DFT results

vdW-DF-cx predicts that hexagonal InCu2Sb (No. 187) has an electronic DOS in a window of about ±0.2 eV centered on the Fermi energy of 0.306 states/eV per atom and a ⟨vF⟩ of 10.02 10⁵ m/s.
DFT-PBE gives Sr2NbTiO6 (P4/mmm) (+2% uniaxial strain along [001]) an average volume per atom of 13.0 Å³ per atom.
Experimentally, SiC (cubic, beta, F-43m) has a formation enthalpy of -65.3 kJ/mol (298.15 K). WC predicts that monoclinic SiC (carborundum) (No. 6) has a formation energy of 0.56 eV/atom.
GFN1-xTB (tight binding) predicts that hexagonal NbMoSe4 (No. 187) ((0001) in-plane biaxial strain of -0.75%) (remark: doubtful: it relaxed to a cell whose proportions differ from the given one's by over 8%) has an average volume per atom of 18.6 Å³ per atom.
When SiO2 (Fd-3m) is measured, the formation enthalpy is -905.5 kJ/mol (high cristobalite, 298 K). SevenNet-l3i5 (machine-learned potential) predicts that SiO2 (Fd-3m) has a formation energy of -2.79 eV/atom.
DFT (LDA) gives monoclinic NiMnV2O7 (No. 5) a largest atomic spin magnetic moment of 3.966 μ_B.
DFT-PBEsol predicts that monoclinic ZrTi6N7 (No. 12) ((001) in-plane biaxial strain of -0.75%) has a maximum first-shell Zr–neighbour separation r_max of 2.207 Å and a (001) out-of-plane strain of 0.439 %.
rev-vdW-DF2 gives hexagonal WReTe4 (No. 187) an average volume per atom of 25.6 Å³ per atom.
PBE+D3(BJ) gives monoclinic InCuP2O6 (No. 5) a formation energy of -1.50 eV/atom.
In experiments on WSi2 (I4/mmm), the highest zone-centre phonon is 450 cm⁻¹ (film, Raman scattering). PET-MAD-S 1.6 (machine-learned potential) predicts that tetragonal tungsten silicide (No. 139) ((001) in-plane biaxial strain of -3.6%) (remark: without LO-TO splitting) has a top zone-centre optical mode of 467 cm^-1.
DFT (LDA) predicts that HfTi2V3N6 (C2/m) (-1% uniaxial strain along [001]) has an electronic DOS in a window of about ±0.4 eV centered on the Fermi energy of 0.568 states/eV per atom.
DFT (LDA) predicts that rhombohedral SbAlP2 (No. 160) has a formation energy of -0.01 eV/atom.
Experimentally, MnAs (P63/mmc) has an ordered moment of 3.4 μB (NiAs type, for Mn). DFT-PBEsol gives hexagonal MnAs (manganese monoarsenide) (No. 194) an electronic DOS in a window of about ±0.2 eV centered on the Fermi energy of 0.725 states/eV per atom, a ⟨vF⟩ of 3.298 10⁵ m/s, a spin polarization around the Fermi energy of -16.13 % and a largest atomic spin magnetic moment of 2.507 μ_B.
In the lab, AlN (P63mc) shows a band gap of 6.28 eV (wurtzite, 300 K). DFT-PBE predicts that wurtzite aluminium nitride (No. 186) has a theoretical band gap of 4.06 eV.
DFT-PBEsol predicts that tetragonal CoAgCuAl (No. 119) has a formation energy of 0.02 eV/atom.
DFT (LDA) predicts that tetragonal SrMn2BiO6 (No. 107) (NM calculation) has an electronic DOS in a window of about ±0.2 eV centered on the Fermi energy of 1.144 states/eV per atom and an E − EFM (FM-initialized reference) of 715.7 meV per Mn atom.